- L10 NiFe: EAM (force field) V/N 11.3 Å³/atom [lab value: volume 11.49 Å³/atom (diffraction)]
- marcasite-type ruthenium diphosphide (Pnnm), under biaxial strain of -3% in the (100) plane: CHGNet 0.3.0 (machine-learned potential) V/N 14.7 Å³/atom [lab value: unstrained RuP2 (Pnnm): volume 14.42 Å³/atom (diffraction)]
- ordered Ge₀.₂₅Si₀.₇₅O₂ (P2/m), under biaxial strain of +2% in the (010) plane: GGA-PBEsol V/N 8.5 Å³/atom
- ZnN₄H₈Br₂ (C2/m), under biaxial strain of -1% in the (001) plane: r2SCAN meta-GGA V/N 10.2 Å³/atom
- Lu2SbBi (R-3m): GGA-PBEsol V/N 27.9 Å³/atom
- Ga₃As₂Sb (Cm): GGA-PBEsol V/N 24.5 Å³/atom
- CuAu-ordered GaAs₀.₅Sb₀.₅ (P4̄m2), +1% [001] uniaxial strain: GGA-PBEsol V/N 25.7 Å³/atom
- CuZnAlP₂ (Pmmm): PBE+D3(BJ) V/N 17.4 Å³/atom
- MnZnSb2O7 (C2), -1.6% uniaxial strain along [010]: GGA-PBE V/N 14.9 Å³/atom
- GdCo₉In₄ (I4/mcm): PBE+U V/N 15.4 Å³/atom
- Ti₃MoSi₂C₆ (C2), under biaxial strain of -1% in the (001) plane: GGA-PBEsol V/N 11.9 Å³/atom
- Si₂CGe (P3m1), +2.4% [112̄0] uniaxial strain: PET-OMat-S (machine-learned potential) V/N 15.4 Å³/atom
- ordered Hf₀.₇₅Ti₀.₂₅O₂ (I4̄2m), external pressure of 12 GPa: PET-OMAD-S+D3(BJ) (machine-learned potential) V/N 10.0 Å³/atom
- Ni₂Cu₃Al₂ (R3m): GGA-PBEsol V/N 11.9 Å³/atom
- ordered In₀.₅Al₀.₅As₀.₅P₀.₅ (Pmm2): GGA-PBE V/N 25.2 Å³/atom
- ordered CdS₀.₅Se₀.₅ (R3̄m): optB88-vdW V/N 22.1 Å³/atom